Calculated properties

Q: What does r2SCAN meta-GGA give for the Ti-Mo compound Ti3Mo2 (R-3m) (biaxially strained by +2% in the (0001) plane)?
A: The average volume per atom is 16.6 A^3/atom.

Q: What does SevenNet-l3i5 (machine-learned potential) give for tantalum titanium nitride (Ta4TiN5) (P-6m2)?
A: The min. optical phonon freq. at Γ (imag. as negative) is 67.21 cm^-1.

Q: What does PET-MAD-S 1.6 (machine-learned potential) give for the K-In compound KIn4 (I4/mmm)?
A: The average volume per atom is 29.8 A^3/atom.

Task: estimate the GGA-PBEsol result for the Cr-Co-In-Ga compound Cr3Co6InGa2 (Immm).
Answer: average volume per atom 11.7 A^3/atom

Q: What does r2SCAN meta-GGA give for BeZnS2 (P-4m2)?
A: The heat of formation is -1.07 eV per atom.

Q: What does GGA-PBEsol give for yttrium molybdenum oxide (Y6MoO12) (R-3) (uniaxial strain ε = -3% along [11-20])?
A: The theoretical direct gap E_g,dir is 2.369 eV.

Task: estimate the r2SCAN+D3(BJ) result for GeAsSe (Pnna) (+2.25% uniaxial strain along [010], other dimensions held).
Answer: average nearest-neighbor distance ⟨d_NN⟩ 2.399 Å, minimum first-shell coordination distance d_min of As 2.463 Å and maximum first-shell bond length around arsenic 2.480 Å

Task: estimate the GAM result for In3Al2P2Sb3 (R3m) (+3% biaxial strain in (0001), no Poisson relaxation).
Answer: min. optical phonon freq. at Γ (imag. as negative) 32.09 cm^-1

Q: What does GGA-PBEsol give for the La-Ni compound La3Ni2 (Fmmm)?
A: The average volume per atom is 24.2 A^3/atom.

Q: What does MACE-MPA-0 (machine-learned potential) give for Cd2Zn2S3Te (P3m1) (remark: without LO-TO splitting)?
A: The maximum zone-center phonon frequency (no LO-TO splitting) is 302 cm^-1.

Q: What does r2SCAN meta-GGA give for manganese cadmium germanide (Mn2CdGe) (I4mm) (remark: doubtful: the cells may be in different spin or electronic states, so their differences needn't come from the stated change)?
A: The crystallographic density D_x is 8.277 g/cc, the average nearest-neighbor distance ⟨d_NN⟩ is 2.475 Å, the cell length a is 2.793 Å, the lattice constant c is 15.16 Å and the average of the 10 shortest interatomic distances from the Cd site is 2.840 Å.

Q: What does GGA-PBEsol give for Ti4C3N (P4/mmm)?
A: The electron-phonon resistivity at 300 K is 15.1 uOhm cm.

Q: What does GGA-PBEsol give for zinc tungsten oxide (ZnWO4) (P2/c) (uniaxial strain ε = +1.2% along [001])?
A: The static dielectric constant ε_0 is 19.5.
When unstrained ZnWO4 (P2/c) is measured, the static permittivity is 16.6.

Q: What does SCAN+rVV10 give for the Rh-Cu compound RhCu3 (Pmmm) (constrained to the AuCu3 lattice)?
A: The magnetic moment is 0.17 μB/atom.

Q: What does r2SCAN meta-GGA give for K2TlPO4 (Imm2)?
A: The static dielectric constant ε_0 is 18.1.

Q: What does GGA-PBEsol give for lithium oxide (LiO) (P42/mnm) (pressurized to 12 GPa)?
A: The theoretical E_g is 3.30 eV.
When LiO (P63/mmc) at ambient pressure is measured, the optical gap is 3.0 eV (powder, 295 K, UV/Vis diffuse reflectance).

Task: estimate the HSE06 hybrid DFT result for In2Ga2AlAs3P2 (Cm).
Answer: theoretical E_g 1.46 eV

Task: estimate the CHGNet 0.3.0 (machine-learned potential) result for the V-Ir compound VIr3 (Pm-3m) (remark: without LO-TO splitting).
Answer: maximum zone-center phonon frequency (no LO-TO splitting) 170 cm^-1

Q: What does AM05 give for Ni5Al (Cmmm) (-4.5% uniaxial strain along [001])?
A: The DOS near E_F (about ±0.2 eV) is 1.180 states/eV per atom, the spin polarization P close to the Fermi level is -41.82 % and the highest spin moment of any atom is 0.285 μB.

Task: estimate the r2SCAN meta-GGA result for the Ca-Fe compound Ca4Fe (Pm-3m) (constrained to the Ca4Pt lattice).
Answer: average nearest-neighbor distance ⟨d_NN⟩ 3.064 Å and average of the 6 shortest interatomic distances from the Fe site 2.830 Å

Task: estimate the vdW-DF-cx result for Sn3SiGe4 (Pmm2) (at 3 GPa).
Answer: DOS near E_F (about ±0.2 eV) 0.048 states/eV per atom

Q: What does r2SCAN meta-GGA give for SrCaAu2Zn (Imm2)?
A: The maximum first-shell bond length around strontium is 3.932 Å.

Q: What does CAM-B3LYP+SOC give for SbGa3Se4Te2 (Cm)?
A: The theoretical direct gap E_g,dir is 4.011 eV.

Task: estimate the r2SCAN meta-GGA result for Ag4Au4SeS3 (Cm) (remark: doubtful: the cell and its end members may not have kept one structure).
Answer: mixing energy relative to AgAuS and AgAuSe in the P21/m structure 3.494 meV per atom